{"compound": "alpha-bismuth trifluoride", "method": "LDA", "calculated electronic band gap [eV]": 4.01}
{"compound": "tetragonal lead titanate", "space_group": "P4mm", "system": "uniaxial strain ε = +2.4% along [110]", "method": "AM05", "calculated electronic band gap [eV]": 1.75}
{"compound": "BaTiO₃ (barium titanate)", "space_group": "C222₁", "method": "HSE06", "calculated electronic band gap [eV]": 3.62, "measured": "BaTiO3 (P4mm): band gap 3.1 eV (powder, diffuse reflectance)"}
{"compound": "NaCl-type barium oxide", "method": "LDA", "calculated electronic band gap [eV]": 1.71, "measured": "band gap 4.2 eV (single crystal)"}
{"compound": "Co₃PdGeSi₃", "space_group": "R3", "system": "uniaxial strain ε = -3.6% along [0001]", "method": "PBE", "calculated electronic band gap [eV]": 0.00}
{"compound": "SnWO₅", "space_group": "Pm", "system": "shear strain of +3.6% between the [100] and [010] directions", "method": "PBE", "remark": "doubtful: the cells may differ in a second way, such as a distortion that only some of them made, so their differences needn't come from the stated change", "calculated electronic band gap [eV]": 0.76}
{"compound": "TiMo", "space_group": "Cmmm", "system": "(001)-plane biaxial strain: +1%, cell clamped out of plane", "method": "SCAN", "calculated electronic band gap [eV]": 0.00}
{"compound": "ordered AlSe₀.₆₂₅S₀.₃₇₅", "space_group": "P3m1", "method": "PBE+D3(BJ)", "calculated electronic band gap [eV]": 1.20}
{"compound": "ZrMoSe2Te2", "system": "sheet", "method": "HSEsol", "calculated electronic band gap [eV]": 0.00}
{"compound": "Cd₂HgSTe₂", "space_group": "P3m1", "method": "r2SCAN0", "calculated electronic band gap [eV]": 1.56}
{"compound": "AlInGa₆As₈", "space_group": "I-42m", "method": "HSE06@PBE", "calculated electronic band gap [eV]": 1.45}
{"compound": "ordered Ge₀.₅Si₀.₅O₂", "space_group": "Cc", "method": "PBE0@PBE", "calculated electronic band gap [eV]": 6.81}
{"compound": "In₂Ga₂PSbAs₂", "space_group": "C2", "system": "at 2 GPa", "method": "PBE+D3", "remark": "doubtful: the gap is so narrow that the bands may be crossed or inverted", "calculated electronic band gap [eV]": 0.08}
{"compound": "β-NaFeO2-type zinc germanium nitride", "system": "(001)-plane biaxial strain: +3%, cell clamped out of plane", "method": "HSE06@PBE", "calculated electronic band gap [eV]": 2.75, "measured": "unstrained ZnGeN2 (orthorhombic, Pna21): band gap 3.3 eV"}
{"compound": "ordered Hf₀.₅Zr₀.₅O₂", "space_group": "P-4m2", "system": "uniaxial strain ε = +2.4% along [001]", "method": "PBEsol", "calculated electronic band gap [eV]": 4.30}
{"compound": "ordered Ta₀.₅Nb₀.₅P", "space_group": "Imm2", "system": "(001) in-plane biaxial strain of +1.5%", "method": "PBEsol", "calculated electronic band gap [eV]": 0.00}
{"compound": "TiTaNbAl₉", "space_group": "Fmm2", "method": "RPBE", "calculated electronic band gap [eV]": 0.00}
{"compound": "SbVO₄", "space_group": "Cmmm", "system": "at the lattice parameters of SbNbO₄", "method": "HSE03", "calculated electronic band gap [eV]": 0.00}
{"compound": "Ga2B2N3P", "space_group": "Amm2", "method": "HSE06@PBE", "calculated electronic band gap [eV]": 1.54}
{"compound": "rhombohedral Bi2Se3", "space_group": "R-3m", "method": "GW (G₀W₀@PBE)", "calculated electronic band gap [eV]": 0.40, "measured": "band gap 0.27 eV (tetradymite, 298 K)"}
{"compound": "Cu3Au-type Pt₃Pb", "system": "at the lattice parameters of Pt₃Sn", "method": "PBEsol", "calculated electronic band gap [eV]": 0.00}
{"compound": "InTe (indium monotelluride)", "space_group": "P-6m2", "method": "r2SCAN+D4", "calculated electronic band gap [eV]": 0.77, "measured": "InTe (I4/mcm): band gap 0.22 eV (polycrystal, optical absorption)"}
{"compound": "NaNbS2", "space_group": "P63/mmc", "method": "HSE06@PBE", "calculated electronic band gap [eV]": 0.98}
{"compound": "Cd3Zn2Se4Te", "space_group": "Cm", "method": "HSE06@PBE", "calculated electronic band gap [eV]": 1.37}
{"compound": "ZnPtF₆", "space_group": "R-3", "system": "uniaxial strain ε = +1% along [11-20]", "method": "PBEsol", "calculated electronic band gap [eV]": 2.12}
{"compound": "L12 LaPd₃", "space_group": "Pm-3m", "method": "PBEsol", "calculated electronic band gap [eV]": 0.00, "measured": "band gap 0 eV (a metal, no gap)"}
{"compound": "SnO₂ (tin dioxide)", "space_group": "P3₂21", "method": "PBEsol", "calculated electronic band gap [eV]": 1.80, "measured": "SnO2 (P42/mnm): band gap 3.7 eV (n-type)"}
{"compound": "ZnLaScO4", "space_group": "I4mm", "method": "LDA", "remark": "doubtful: the gap is so narrow that the bands may be crossed or inverted", "calculated electronic band gap [eV]": 0.11}
{"compound": "cristobalite-type germanium dioxide", "space_group": "P4₁2₁2", "system": "(001)-plane biaxial strain: -2.4%, cell clamped out of plane", "method": "HSE06", "calculated electronic band gap [eV]": 4.98, "measured": "unstrained GeO2 (rutile, P42/mnm): band gap 4.68 eV (10 K, optical absorption)"}
{"compound": "B3 aluminum phosphide", "system": "(111) in-plane biaxial strain of +2%", "method": "HSE06@PBE", "calculated electronic band gap [eV]": 2.18, "measured": "unstrained AlP (F-43m): band gap 2.45 eV (300 K)"}
{"compound": "MoH", "space_group": "P42/mmc", "system": "on the lattice of TiH", "method": "rev-vdW-DF2", "calculated electronic band gap [eV]": 0.00}
{"compound": "Bi4O4Cl3Br", "space_group": "Amm2", "system": "+3% biaxial strain in the (001) plane", "method": "HSE06@PBE", "calculated electronic band gap [eV]": 3.26}